crystal	symmetry	system	functional	average volume per atom [Å3/atom]	measured
Ta4BC	P4/mbm	-	r2SCAN+rVV10	13	-
Al4CO4	Cmc21	ε_[001] = +0.5%, uniaxial	MACE-MPA-0 (machine-learned potential)	13	unstrained Al4CO4 (Cmc21): volume 12.46 Å³/atom (diffraction)
B2PSb	R3m	-	SG4	15	-
Al8P5As3	Amm2	-	hybrid DFT (HSE06)	21	-
Ta2MoO8	Cmm2	at 10 GPa	DFT-PBEsol	13	-
Sb2AgTe4	P3m1	-	rev-vdW-DF2	31	-
Ga2Al3AsSb4	Cm	-	DFT (r2SCAN)	28	-
Co3Ge2S2	R-3m	-	MACE-MPA-0 (machine-learned potential)	14	-